{"compound": "beta-Cr2N", "space_group": "P-31m", "method": "r2SCAN", "volumetric mass density [g/cm3]": 6.896, "average nearest-neighbor distance ⟨d_NN⟩ [Å]": 1.907, "length of lattice vector a [Å]": 4.743, "c lattice constant [Å]": 4.376, "mean distance between the chromium site and the 3 closest atoms [Å]": 1.920, "experiment": "density 6.51 g/cm³ (hexagonal, theoretical density), a = 4.76, c = 4.438 Å (hexagonal)"}
{"compound": "trigonal Hf3C2N", "space_group": "P-3m1", "method": "r2SCAN", "volumetric mass density [g/cm3]": 12.99, "average nearest-neighbor distance ⟨d_NN⟩ [Å]": 2.281, "length of lattice vector a [Å]": 3.258, "c lattice constant [Å]": 7.978, "mean distance between the hafnium site and the 6 closest atoms [Å]": 2.304}
{"compound": "In4AuCu", "space_group": "I422", "method": "r2SCAN", "volumetric mass density [g/cm3]": 9.532, "average nearest-neighbor distance ⟨d_NN⟩ [Å]": 2.839, "length of lattice vector a [Å]": 6.801, "c lattice constant [Å]": 5.423, "mean distance between the indium site and the 15 closest atoms [Å]": 3.296}
{"compound": "tetragonal Si3GeS8", "space_group": "I-42m", "method": "r2SCAN+D3(BJ)", "volumetric mass density [g/cm3]": 2.706, "average nearest-neighbor distance ⟨d_NN⟩ [Å]": 2.152, "length of lattice vector a [Å]": 4.788, "c lattice constant [Å]": 22.13, "mean Ge–neighbor distance (4 nearest neighbors) [Å]": 2.232, "mean Si–neighbor distance (4 nearest neighbors) [Å]": 2.147}
{"compound": "tetragonal Al4FeTi3", "space_group": "P4/mmm", "method": "PBEsol", "volumetric mass density [g/cm3]": 4.342, "average nearest-neighbor distance ⟨d_NN⟩ [Å]": 2.669, "length of lattice vector a [Å]": 2.825, "c lattice constant [Å]": 14.73, "mean distance between the titanium site and the 14 closest atoms [Å]": 2.960}
{"compound": "PtRh3Cu2Al6", "space_group": "I4mm", "method": "r2SCAN", "volumetric mass density [g/cm3]": 8.240, "average nearest-neighbor distance ⟨d_NN⟩ [Å]": 2.566, "length of lattice vector a [Å]": 4.195, "c lattice constant [Å]": 18.16, "mean Rh–neighbor distance (8 nearest neighbors) [Å]": 2.589, "mean Pt–neighbor distance (8 nearest neighbors) [Å]": 2.613}
{"compound": "monoclinic VNbMgO2F8", "space_group": "Cm", "method": "r2SCAN+D3(BJ)", "volumetric mass density [g/cm3]": 3.054, "average nearest-neighbor distance ⟨d_NN⟩ [Å]": 1.815, "length of lattice vector a [Å]": 8.713, "b [Å]": 6.534, "conventional-cell β [deg]": 117.6, "average distance between each Nb atom and its closest neighbour [Å]": 1.689}
{"compound": "tetragonal TlLi2SbO4", "space_group": "I-42m", "method": "r2SCAN", "volumetric mass density [g/cm3]": 5.844, "average nearest-neighbor distance ⟨d_NN⟩ [Å]": 2.041, "length of lattice vector a [Å]": 5.457, "c lattice constant [Å]": 7.709, "mean distance between the antimony site and the 4 closest atoms [Å]": 1.891}
{"compound": "tetragonal Bi5In2Ga3", "space_group": "I-4m2", "method": "r2SCAN", "volumetric mass density [g/cm3]": 7.118, "average nearest-neighbor distance ⟨d_NN⟩ [Å]": 2.798, "length of lattice vector a [Å]": 4.607, "c lattice constant [Å]": 32.62, "mean distance between the indium site and the 4 closest atoms [Å]": 2.899}
{"compound": "rhombohedral CdHg3Se4", "space_group": "R3m", "method": "r2SCAN", "volumetric mass density [g/cm3]": 7.278, "average nearest-neighbor distance ⟨d_NN⟩ [Å]": 2.670, "length of lattice vector a [Å]": 4.367, "c lattice constant [Å]": 42.70, "mean distance between the cadmium site and the 4 closest atoms [Å]": 2.661}
{"compound": "monoclinic Zn3MgS2Se2", "space_group": "Pm", "method": "HSE06", "volumetric mass density [g/cm3]": 4.125, "average nearest-neighbor distance ⟨d_NN⟩ [Å]": 2.390, "length of lattice vector a [Å]": 6.487, "b [Å]": 3.978, "c lattice constant [Å]": 6.904, "conventional-cell β [deg]": 90.03}
{"compound": "rhombohedral Ag3Co3O4", "space_group": "R-3m", "method": "r2SCAN", "remark": "not the ground state", "volumetric mass density [g/cm3]": 6.249, "average nearest-neighbor distance ⟨d_NN⟩ [Å]": 1.932, "length of lattice vector a [Å]": 5.959, "c lattice constant [Å]": 14.63, "mean distance between the cobalt site and the 2 closest atoms [Å]": 1.818}
{"compound": "trigonal Zn5Ca3S7Se", "space_group": "P3m1", "method": "r2SCAN", "volumetric mass density [g/cm3]": 3.275, "average nearest-neighbor distance ⟨d_NN⟩ [Å]": 2.425, "length of lattice vector a [Å]": 4.017, "c lattice constant [Å]": 27.22, "mean distance between the calcium site and the 4 closest atoms [Å]": 2.645}
{"compound": "tetragonal PdCl4", "space_group": "I41md", "method": "r2SCAN", "volumetric mass density [g/cm3]": 3.604, "average nearest-neighbor distance ⟨d_NN⟩ [Å]": 2.300, "length of lattice vector a [Å]": 7.830, "c lattice constant [Å]": 7.462, "average distance between each Cl atom and its closest neighbour [Å]": 2.312}
{"compound": "tetragonal Ga2Se5", "space_group": "I4/m", "method": "r2SCAN", "volumetric mass density [g/cm3]": 5.013, "average nearest-neighbor distance ⟨d_NN⟩ [Å]": 2.468, "length of lattice vector a [Å]": 7.406, "c lattice constant [Å]": 6.454, "average Se-site bond length (first coordination sphere) [Å]": 2.513}
{"compound": "WRe2S2Se4", "space_group": "Cm", "method": "r2SCAN+D3(BJ)", "volumetric mass density [g/cm3]": 8.770, "average nearest-neighbor distance ⟨d_NN⟩ [Å]": 2.436, "length of lattice vector a [Å]": 16.04, "b [Å]": 3.154, "c lattice constant [Å]": 7.509, "conventional-cell β [deg]": 111.1}
{"compound": "tetragonal Lu3O4Br", "space_group": "P4/mmm", "method": "r2SCAN", "volumetric mass density [g/cm3]": 8.548, "average nearest-neighbor distance ⟨d_NN⟩ [Å]": 2.311, "length of lattice vector a [Å]": 3.828, "c lattice constant [Å]": 8.864, "average Lu-site bond length (first coordination sphere) [Å]": 2.226}
{"compound": "Lu2NS", "space_group": "R3m", "method": "r2SCAN", "volumetric mass density [g/cm3]": 10.06, "average nearest-neighbor distance ⟨d_NN⟩ [Å]": 2.453, "length of lattice vector a [Å]": 3.484, "c lattice constant [Å]": 18.66, "mean distance between the lutetium site and the 3 closest atoms [Å]": 2.381}
{"compound": "tetragonal HgAg2GeTe4", "space_group": "I-42m", "method": "r2SCAN", "volumetric mass density [g/cm3]": 6.424, "average nearest-neighbor distance ⟨d_NN⟩ [Å]": 2.694, "length of lattice vector a [Å]": 6.377, "c lattice constant [Å]": 12.71, "mean distance between the germanium site and the 4 closest atoms [Å]": 2.628}
{"compound": "HfZrCTe", "space_group": "P-6m2", "method": "r2SCAN", "volumetric mass density [g/cm3]": 9.493, "average nearest-neighbor distance ⟨d_NN⟩ [Å]": 2.496, "length of lattice vector a [Å]": 3.541, "c lattice constant [Å]": 13.18, "mean distance between the tellurium site and the 6 closest atoms [Å]": 2.956}
{"compound": "hexagonal Laves phase VBe2", "method": "r2SCAN", "volumetric mass density [g/cm3]": 3.965, "average nearest-neighbor distance ⟨d_NN⟩ [Å]": 2.265, "length of lattice vector a [Å]": 4.356, "c lattice constant [Å]": 7.030, "mean distance between the vanadium site and the 16 closest atoms [Å]": 2.569, "experiment": "density 3.8 g/cm³ (specific gravity), a = 4.394, c = 7.144 Å"}
{"compound": "rhombohedral Hg7S4Te3", "space_group": "R3m", "method": "r2SCAN", "volumetric mass density [g/cm3]": 7.604, "average nearest-neighbor distance ⟨d_NN⟩ [Å]": 2.653, "length of lattice vector a [Å]": 4.384, "c lattice constant [Å]": 75.38, "mean distance between the mercury site and the 4 closest atoms [Å]": 2.694}
{"compound": "hexagonal YHBr2", "space_group": "P63/mmc", "method": "rVV10", "volumetric mass density [g/cm3]": 4.634, "average nearest-neighbor distance ⟨d_NN⟩ [Å]": 2.586, "length of lattice vector a [Å]": 3.849, "c lattice constant [Å]": 13.95, "mean distance between the yttrium site and the 3 closest atoms [Å]": 2.222}
{"compound": "tetragonal SnCdAg2Te4", "space_group": "I-42m", "method": "r2SCAN", "volumetric mass density [g/cm3]": 5.851, "average nearest-neighbor distance ⟨d_NN⟩ [Å]": 2.792, "length of lattice vector a [Å]": 6.458, "c lattice constant [Å]": 13.03, "mean distance between the tin site and the 4 closest atoms [Å]": 2.795}
{"compound": "tetragonal Ga3PdBa", "space_group": "I4mm", "method": "r2SCAN", "volumetric mass density [g/cm3]": 6.865, "average nearest-neighbor distance ⟨d_NN⟩ [Å]": 2.754, "length of lattice vector a [Å]": 4.483, "c lattice constant [Å]": 10.90, "mean distance between the palladium site and the 5 closest atoms [Å]": 2.592}
{"compound": "tetragonal Mn2LuSi2", "space_group": "I4/mmm", "method": "PBEsol", "volumetric mass density [g/cm3]": 7.751, "average nearest-neighbor distance ⟨d_NN⟩ [Å]": 2.445, "length of lattice vector a [Å]": 3.793, "c lattice constant [Å]": 10.16, "mean distance between the lutetium site and the 16 closest atoms [Å]": 3.054}
{"compound": "tetragonal Ta4GeSi", "space_group": "I422", "method": "r2SCAN", "volumetric mass density [g/cm3]": 13.95, "average nearest-neighbor distance ⟨d_NN⟩ [Å]": 2.620, "length of lattice vector a [Å]": 6.188, "c lattice constant [Å]": 5.128, "mean distance between the tantalum site and the 15 closest atoms [Å]": 3.037}
{"compound": "tetragonal BaSr4S5", "space_group": "I4/mmm", "method": "r2SCAN", "volumetric mass density [g/cm3]": 3.737, "average nearest-neighbor distance ⟨d_NN⟩ [Å]": 3.013, "length of lattice vector a [Å]": 4.338, "c lattice constant [Å]": 30.60, "mean distance between the barium site and the 6 closest atoms [Å]": 3.099}
{"compound": "MgBe3Se4", "space_group": "P63mc", "method": "r2SCAN", "volumetric mass density [g/cm3]": 3.937, "average nearest-neighbor distance ⟨d_NN⟩ [Å]": 2.289, "length of lattice vector a [Å]": 7.586, "c lattice constant [Å]": 6.217, "mean Mg–neighbor distance (4 nearest neighbors) [Å]": 2.512, "mean Be–neighbor distance (4 nearest neighbors) [Å]": 2.269}
{"compound": "Sc3Ru2Zn", "space_group": "P4/mmm", "method": "r2SCAN", "volumetric mass density [g/cm3]": 6.518, "average nearest-neighbor distance ⟨d_NN⟩ [Å]": 2.767, "length of lattice vector a [Å]": 3.246, "c lattice constant [Å]": 9.732, "mean distance between the zinc site and the 14 closest atoms [Å]": 3.050}
{"compound": "SrCaLi2HfSe5", "space_group": "Cm", "method": "HSE06", "volumetric mass density [g/cm3]": 5.040, "average nearest-neighbor distance ⟨d_NN⟩ [Å]": 2.648, "length of lattice vector a [Å]": 13.56, "b [Å]": 3.982, "c lattice constant [Å]": 10.23, "conventional-cell β [deg]": 121.5}
{"compound": "orthorhombic HfNa2K2Te4", "space_group": "C222", "method": "r2SCAN", "volumetric mass density [g/cm3]": 3.563, "average nearest-neighbor distance ⟨d_NN⟩ [Å]": 3.021, "length of lattice vector a [Å]": 7.037, "b [Å]": 14.97, "c lattice constant [Å]": 7.193, "mean distance between the potassium site and the 14 closest atoms [Å]": 4.276}